Computed values

Within PBE, IrRh2 (P-3m1) (-2.4% biaxial strain in the (0001) plane, other dimensions held) is found to have an electronic DOS in a window of about ±0.2 eV centered on the Fermi energy of 1.133 states/eV per atom, a strain-induced change in total energy of 39.97 meV/atom and a mean biaxial stress (tension positive) of -20.08 GPa.
Within PBE+D3(BJ), ordered ReSe1.5Te0.5 (No. 156) (lattice fixed to that of W2Se3Te) is found to have an electronic DOS in a window of about ±0.2 eV centered on the Fermi energy of 0.790 states/eV per atom, a spin polarisation near the Fermi level of 17.98 % and a largest single-site spin moment (m_max) of 0.412 μ_B.
BiNbSe4 (No. 8) was studied in PBE, where its electronic DOS in a window of about ±0.2 eV centered on the Fermi energy equals 0.315 states/eV per atom.
Within PBE, a sheet of VSn3S8 is found to have an electronic DOS in a window of about ±0.2 eV centered on the Fermi energy of 0.330 states/eV per atom, a spin polarisation near the Fermi level of 96.99 % and a largest single-site spin moment (m_max) of 0.909 μ_B.
Within PBE, hcp Pb (No. 194) is found to have an electronic DOS in a window of about ±0.2 eV centered on the Fermi energy of 0.579 states/eV per atom, a direction-averaged ωp of 8.364 eV, a bare in-plane plasma frequency ωp,ab of 8.210 eV, a bare c-axis plasma frequency ωp,c of 8.664 eV, a direction-averaged ρλ of 8.858 10⁻¹⁶ Ω m² and a ρλ figure of merit for basal-plane transport of 9.236 10⁻¹⁶ Ω m². When Pb (Fm-3m) is measured, the plasma energy is 7.36 eV (Drude fit by eye to infrared optical constants) and the plasma energy is 7.36 eV (from a Drude fit to permittivity).
AuCuNiSn (No. 31) was studied in rev-vdW-DF2, where its electronic DOS in a window of about ±0.2 eV centered on the Fermi energy equals 0.443 states/eV per atom.
NiTi2 (No. 225) (lattice fixed to that of NiCu2) was studied in PBE, where its electronic DOS in a window of about ±0.2 eV centered on the Fermi energy equals 1.597 states/eV per atom, its mean Fermi velocity ⟨vF⟩ equals 2.358 10⁵ m/s and its largest single-site spin moment (m_max) equals 0.000 μ_B.
Within r2SCAN, bct Sn (No. 139) is found to have an electronic DOS in a window of about ±0.2 eV centered on the Fermi energy of 0.496 states/eV per atom and a mean Fermi velocity ⟨vF⟩ of 16.15 10⁵ m/s.